First-principles data

Task: estimate the DFT (LDA) result for CdSnO2 [P4mm] (at 1.5 GPa).
Answer: atomic volume 16 Å3/atom

Task: estimate the DFT (LDA) result for InGaAs2 [P3m1] (-1.5% biaxial strain in the (0001) plane).
Answer: atomic volume 24 Å3/atom

Task: estimate the PBE+D3(BJ) result for WMoS4 [P-6m2].
Answer: atomic volume 17 Å3/atom

In experiments on PbS (Fm-3m) at ambient pressure, the volume is 25.91 Å³/atom (150 K, diffraction).
Q: What does DFT (PBEsol) give for rock-salt PbS (at 2 GPa)?
A: The atomic volume is 25 Å3/atom.

Q: What does PBE+U give for Cs4Cu3NiF12 [Im-3m]?
A: The atomic volume is 15 Å3/atom.

Task: estimate the SevenNet-0 (machine-learned potential) result for Ta2W3 [Fmmm] (biaxial ε∥ = -1.2%, (010) plane).
Answer: atomic volume 17 Å3/atom

Q: What does MACE-MPA-0 (machine-learned potential) give for NbMoCo4 [F-43m]?
A: The atomic volume is 12 Å3/atom.

Q: What does DFT (PBEsol) give for CoPtAl2 [P4/mmm]?
A: The atomic volume is 13 Å3/atom.